Simulation summary

Task: estimate the EAM (force field) result for CsCl-type AlNi.
Answer: shear modulus (Hill average) 24.29 GPa, Young's modulus (Hill average) 67.38 GPa, Poisson's ratio (Hill average) 0.387, longitudinal speed of sound in a polycrystal 4.971 km/s, transverse speed of sound in a polycrystal 2.133 km/s and elastic Debye temperature 302.7 K
As measured, it has a shear modulus of 71.5 GPa (polycrystal, 295 K), a Young's modulus of 188 GPa and a Poisson's ratio of 0.313 (298 K).

Task: estimate the LDA result for α-TiNBr in Pmmn (-1.5% biaxial strain in the (001) plane).
Answer: energy relative to the unstrained cell 6.276 meV/atom and mean in-plane stress, positive in tension -4.028 GPa

Task: estimate the MACE-MPA-0 (machine-learned potential) result for Ta2NbAl9 in C2/m.
Answer: volume 15.3 Å³ per atom

Q: What does PET-OMat-S (machine-learned potential) give for Sr2ZrSnO6 in I4/m ((110) plane strained biaxially by +2%, remaining dimensions unchanged)?
A: The energy relative to the unstrained cell is 11.93 meV/atom and the mean in-plane stress, positive in tension is 6.522 GPa.

Q: What does vdW-DF-cx give for MgZnO2 in Pm?
A: The mean electron mass is 0.26 electron masses.

Task: estimate the LDA result for InB5N3P3 in Amm2.
Answer: density of states within about 0.4 eV of the Fermi level 0.293 states/eV per atom

Task: estimate the PBE+D3(BJ) result for Bi3SbSeTe5 in Cm (+2% biaxial strain in the (100) plane).
Answer: lattice constant a 19.70 Å, lattice constant b 4.398 Å, lattice constant c 7.628 Å, density 7.422 g/cm³, mean distance to the nearest neighbour 3.033 Å and shortest distance from Se to its first shell of neighbours 2.870 Å

Q: What does LDA give for Bi3Te2Se in P3m1?
A: The volume is 31.4 Å³ per atom.

Task: estimate the PBE result for HfMoN2 in P3m1 (remark: doubtful: it includes the strain energy of another functional's geometry).
Answer: energy of formation -0.83 eV per atom

Q: What does PET-OMat-S+D3(BJ) (machine-learned potential) give for Cd2SeTe in R3m (remark: without LO-TO splitting)?
A: The top optical phonon is 175 cm⁻¹.

Q: What does PET-MAD-S 1.6 (machine-learned potential) give for RbAsTe2 in P4/mbm?
A: The elastic constant C44 is 7.31 GPa and the Poisson's ratio (Hill average) is 0.303.

Q: What does PBE give for SbGa2P2As in Imm2 ((100) plane strained biaxially by -3%, remaining dimensions unchanged)?
A: The density of states within about 0.2 eV of the Fermi level is 0.179 states/eV per atom, the energy relative to the unstrained cell is 19.77 meV/atom and the mean in-plane stress, positive in tension is -4.674 GPa.

Task: estimate the PBE result for Sn2Ge2SeS2Te in P1 (remark: doubtful: it includes the strain energy of another functional's geometry).
Answer: energy relative to the Pm order with 67% unlike pairs 2.350 meV/atom

Q: What does LDA give for CdZnO2 in P-4m2?
A: The energy of formation is -1.45 eV per atom.

Q: What does PBEsol give for TaAs in P63/mmc?
A: The density of states within about 0.2 eV of the Fermi level is 0.286 states/eV per atom, the shear modulus (Hill average) is 111.2 GPa, the Young's modulus (Hill average) is 278.5 GPa and the energy relative to the I41md structure is 80.10 meV/atom.

Task: estimate the PBE result for CdZnPt2F12 in P-1 (-3% equibiaxial strain in (001)).
Answer: volume 13.8 Å³ per atom

Q: What does LDA give for Ru3NiGeSi3 in Pm?
A: The density of states within about 0.2 eV of the Fermi level is 0.399 states/eV per atom.

Task: estimate the PBE result for W4Se7S in Cm (-3% equibiaxial strain in (001)).
Answer: hole mass (harmonic mean over directions) 0.731 m_e

Task: estimate the PET-OMat-S (machine-learned potential) result for AuAgSn8 in C222.
Answer: energy of formation -0.03 eV per atom

Q: What does PBE give for La2ScYO6 in P4/mmm (remark: doubtful: it includes the strain energy of another functional's geometry)?
A: The energy of formation is -3.13 eV per atom.

Q: What does PBE give for a free-standing 2D crystal of VSSe?
A: The ionization potential is 5.73 eV.

Q: What does PBE give for Ca2MgPbGe2 in P-4m2 (-1.2% biaxial strain in the (110) plane)?
A: The volume is 28.4 Å³ per atom.

Q: What does PET-OMat-S (machine-learned potential) give for ZrRu2Nb2N5 in Imm2?
A: The volume is 10.7 Å³ per atom.

Q: What does PBEsol give for alpha-quartz germanium oxide?
A: The volume is 13.6 Å³ per atom.
Experiment gives GeO2 (P3121) a volume of 13.53 Å³/atom (diffraction).

Task: estimate the PBE result for a free-standing 2D crystal of Nb5S8 (+3.2% in-plane biaxial strain).
Answer: density of states within about 0.2 eV of the Fermi level 0.463 states/eV per atom, energy relative to the unstrained cell 24.19 meV/atom and mean in-plane stress, positive in tension 7.987 N/m

Q: What does PBE give for Y6ZnInC2 in P4/mmm?
A: The density of states within about 0.2 eV of the Fermi level is 0.833 states/eV per atom.

Task: estimate the PBE result for MnRuCo2Pb2 in P-3m1.
Answer: computed band gap 0.00 eV

Task: estimate the PBEsol result for baddeleyite-type TiO2 in P21/c (-1% biaxial strain in the (010) plane).
Answer: mean electron mass 1.50 electron masses
Experimentally, unstrained TiO2 (anatase, I41/amd) has an electron mass of 1 m_e (approximate).

Q: What does PBEsol give for MgCdZn2Te4 in P3m1?
A: The hole mass (harmonic mean over directions) is 0.234 m_e.

Task: estimate the MS2 result for BaCaTi2O6 in P4mm (-1.5% equibiaxial strain in (001)).
Answer: mean electron mass 0.79 electron masses

Task: estimate the r2SCAN result for Ba3ZrPb2O9 in P-3m1.
Answer: lowest optical phonon at the zone centre (negative if imaginary) -32.06 cm⁻¹

Task: estimate the rev-vdW-DF2 result for Sn2Ge2Se3Te in Pm (+0.75% biaxial strain in the (001) plane).
Answer: longest distance from Ge to its first shell of neighbours 2.831 Å and strain normal to the (001) plane -0.365 %